{"formula": "HfTa2Ge6", "sg": "C222", "case": "-1% biaxial strain in the (100) plane", "xc": "PET-MAD-S 1.6 (machine-learned potential)", "volume [Å³ per atom]": 16.2}
{"formula": "ordered Hf0.5Ti0.5Ge", "sg": "Amm2, No. 38", "case": "+2% isotropic strain within the (001) plane", "xc": "DFT-PBEsol", "volume [Å³ per atom]": 17.1}
{"formula": "TaCrAlC", "sg": "P-3m1, No. 164", "case": "under 20 GPa", "xc": "MACE-MPA-0 (machine-learned potential)", "volume [Å³ per atom]": 12.0}
{"formula": "Pb2SnTiO6", "sg": "Fm-3m, No. 225", "case": "-1.5% isotropic strain within the (001) plane", "xc": "r2SCAN+SOC", "volume [Å³ per atom]": 12.6}
{"formula": "SrSn2", "sg": "P6/mmm, No. 191", "xc": "DFT (LDA)", "volume [Å³ per atom]": 30.9}
{"formula": "Co3AuSb8", "sg": "R-3, No. 148", "xc": "DFT-PBE", "volume [Å³ per atom]": 21.6}
{"formula": "PdNiSi", "sg": "P-62m", "xc": "DFT-PBE", "volume [Å³ per atom]": 12.8}
{"formula": "NiAgCu2", "sg": "P21/m", "xc": "DFT-PBEsol", "volume [Å³ per atom]": 12.5}
{"formula": "BiCrO2F2", "sg": "C2/c, No. 15", "xc": "PBE+U", "volume [Å³ per atom]": 14.3}
{"formula": "beta-quartz GeO2", "sg": "P6222", "xc": "DFT-PBEsol", "volume [Å³ per atom]": 16.4, "experimental value": "GeO2 (P42/mnm): volume = 9.20 Å³/atom (diffraction)"}
{"formula": "TiCo2Ni", "sg": "P4/mmm", "case": "+0.8% biaxial strain in the (100) plane", "xc": "EAM (force field)", "volume [Å³ per atom]": 12.6}
{"formula": "Ag", "sg": "Fm-3m", "xc": "PBE+D3", "volume [Å³ per atom]": 16.9, "experimental value": "volume = 17.05 Å³/atom (293 K, diffraction)"}
{"formula": "lonsdaleite-type tin", "case": "initially P63/mmc", "xc": "WC", "volume [Å³ per atom]": 34.8, "experimental value": "Sn (I41/amd): volume = 27.06 Å³/atom (298 K, diffraction)"}
{"formula": "alpha-zinc orthovanadate", "case": "+0.8% isotropic strain within the (100) plane", "xc": "SevenNet-0+D3(BJ) (machine-learned potential)", "volume [Å³ per atom]": 11.5}
{"formula": "CsCl-type RuHf", "xc": "DFT (LDA)", "volume [Å³ per atom]": 16.1, "experimental value": "volume = 16.77 Å³/atom (diffraction)"}
{"formula": "B2 ScRu", "sg": "Pm-3m, No. 221", "xc": "DFT-PBE", "volume [Å³ per atom]": 16.5, "experimental value": "volume = 16.43 Å³/atom (diffraction)"}
{"formula": "ScTaAg2Ga2", "sg": "Pmc21, No. 26", "xc": "DFT-PBEsol", "volume [Å³ per atom]": 16.9}
{"formula": "BAlP2", "sg": "P3m1, No. 156", "xc": "DFT-PBE", "volume [Å³ per atom]": 16.2}
{"formula": "Li6CoCl8 Suzuki phase", "xc": "DFT-PBE", "volume [Å³ per atom]": 18.1, "experimental value": "volume = 17.99 Å³/atom (diffraction)"}
{"formula": "Li2BiNbO6", "sg": "R3, No. 146", "xc": "CHGNet 0.3.0 (machine-learned potential)", "volume [Å³ per atom]": 11.7}
{"formula": "W3Mo4", "sg": "R3m, No. 160", "xc": "PET-OMat-S (machine-learned potential)", "volume [Å³ per atom]": 16.4}
{"formula": "ordered Hf0.5Ti0.5MoSi4", "sg": "Pm, No. 6", "xc": "PET-OMAD-S (machine-learned potential)", "volume [Å³ per atom]": 14.3}
{"formula": "YPbPS", "sg": "P4/mmm, No. 123", "case": "-3% isotropic strain within the (001) plane", "xc": "MACE-MPA-0 (machine-learned potential)", "volume [Å³ per atom]": 23.6}
{"formula": "HgPdSi2", "sg": "Cmcm, No. 63", "xc": "PET-OMat-S (machine-learned potential)", "volume [Å³ per atom]": 17.9}
{"formula": "Bi3SbTe6", "sg": "R3m, No. 160", "case": "-1% isotropic strain within the (0001) plane", "xc": "PBE+D3(BJ)", "volume [Å³ per atom]": 32.8}
{"formula": "TaWN2", "sg": "P-6m2", "xc": "revTPSS", "volume [Å³ per atom]": 10.5}
{"formula": "IrGa3", "sg": "P42/mnm, No. 136", "xc": "PET-OMat-S (machine-learned potential)", "volume [Å³ per atom]": 18.5}
{"formula": "CsCl-type cesium hydride", "sg": "Pm-3m, No. 221", "xc": "PET-MAD-S 1.6+D3(BJ) (machine-learned potential)", "volume [Å³ per atom]": 27.2, "experimental value": "CsH (Fm-3m): volume = 32.40 Å³/atom (diffraction)"}
{"formula": "C", "sg": "Fd-3m", "case": "-1.5% uniaxial strain along [110]", "xc": "DFT (LDA)", "volume [Å³ per atom]": 5.4, "experimental value": "unstrained C (Fd-3m): volume = 5.67 Å³/atom (323 K, diffraction)"}
{"formula": "WMoP2I2", "sg": "Pmc21", "case": "at 1 GPa", "xc": "r2SCAN+D3(BJ)", "volume [Å³ per atom]": 21.9}
{"formula": "Pt5S4", "sg": "P21/c", "xc": "GFN1-xTB (tight binding)", "volume [Å³ per atom]": 18.3}
{"formula": "ordered Sc0.5In0.5N", "sg": "P4/mmm, No. 123", "case": "[001] axis strained uniaxially by +3%", "xc": "SevenNet-0 (machine-learned potential)", "volume [Å³ per atom]": 12.4}